DFT results

hybrid DFT (HSE06) predicts that CsRb2Br3 in P-3m1 (on the lattice of CsRb2Cl3) (remark: without LO-TO splitting) has a highest phonon wavenumber at q = 0 (without LO–TO splitting) of 123 cm-1. DFT (r2SCAN) predicts that WInO4 in Cmmm (under biaxial strain of +2% in the (001) plane) (remark: without LO-TO splitting) has a highest phonon wavenumber at q = 0 (without LO–TO splitting) of 773 cm-1. DFT (r2SCAN) predicts that MgCd3Zn2Se6 in P3m1 ((11-20) plane strained biaxially by +2.4%, remaining dimensions unchanged) (remark: without LO-TO splitting) has a highest phonon wavenumber at q = 0 (without LO–TO splitting) of 291 cm-1. DFT (r2SCAN) predicts that MgZnTe2 in I-42d ((110) plane strained biaxially by +1%, remaining dimensions unchanged) (remark: without LO-TO splitting) has a highest phonon wavenumber at q = 0 (without LO–TO splitting) of 254 cm-1. As measured, unstrained Mg2Si (Fm-3m) has a highest zone-centre phonon of 267 cm⁻¹ (at 300 K). hybrid DFT (HSE06) gives dimagnesium silicide in Fm-3m (uniaxial [001] strain of -1.2%) (remark: without LO-TO splitting) a highest phonon wavenumber at q = 0 (without LO–TO splitting) of 287 cm-1. DFT (r2SCAN) predicts that MgZn2S3 in Cmc21 (remark: without LO-TO splitting) has a highest phonon wavenumber at q = 0 (without LO–TO splitting) of 353 cm-1. hybrid DFT (HSE06) gives caesium magnesium bromide in P63/mmc (remark: without LO-TO splitting) a highest phonon wavenumber at q = 0 (without LO–TO splitting) of 321 cm-1. MACE-MPA-0 (machine-learned potential) predicts that WRu2Ni in P4/mmm (under uniaxial strain of +2% in the [001] direction, other dimensions fixed) (remark: without LO-TO splitting) has a highest phonon wavenumber at q = 0 (without LO–TO splitting) of 192 cm-1.